First-principles data

| formula | space group | system | theory | remark | result |
|---|---|---|---|---|---|
| CsMgO4SnTl | R3 | ion: Mn2+ | a hybrid's calculation of manganese's light (HSE06 ΔSCF on r2SCAN+U's structure, scaled to measurement) | - | Mn²⁺ emission energy 2.3 eV |
| HfK3Lu3NO7Rb | Pmn21 | (0 1 0) face | r²SCAN | - | ionization potential (semilocal DFT) 1.00 eV; semilocal EA -2.31 eV |
| AlHfRe3Sc | R3m | - | r²SCAN | - | average vacancy-set energy 3.34 eV |
| PdW3 | P4/nmm | (0 0 1) face | r²SCAN | on (001), O next to Pd, H to Pd and W | E_ads(dissociated H2O, adjacent fragments, r2SCAN) -0.38 eV |
| alpha-hafnium nitride bromide | - | - | r²SCAN | - | ρ 6.87 g cm⁻³; energy relative to competing phases -151 meV per atom; E_coh per atom 6.07 eV atom⁻¹ |
| In2Mg2O9Sn2 | P-3c1 | - | r²SCAN | - | bulk modulus B0 159 GPa |
| NNiY2 | Cmcm | - | r²SCAN | - | magnetic moment per atom 0.00 Bohr magnetons per atom |
| CHfN4Sc3Zr | I4mm | - | r²SCAN | - | volume per atom 11.8 Å^3/atom |
| KNb5O8 | P4/m | - | HSE | - | calculated Eg 0.00 eV |
| CuLa3O6 | P2/m | - | r2SCAN+U+rVV10 | - | magnetic moment per atom 0.00 Bohr magnetons per atom |
| CsAsF6 | R-3m | - | r²SCAN | - | modulus of rigidity (G) 6 GPa; Young's modulus of elasticity 15 GPa |
| HLaN2O2RaSi | Pnma | - | r2SCAN+rVV10 | - | formation energy -2.10 eV atom⁻¹ |
| CoIrSi2 | P21/m | (101) surface, no spin | r²SCAN | - | WF 5.10 eV |
| KVO2(OH)2 (potassium dihydrogen vanadate) | Fdd2 | - | r²SCAN | - | volume per atom 13.4 Å^3/atom |
| N2TaTi | R-3m | - | revTPSS | - | volume per atom 10.0 Å^3/atom |
| Na3GaO3 | C2/m | - | r²SCAN | - | magnetic moment per atom 0.00 Bohr magnetons per atom |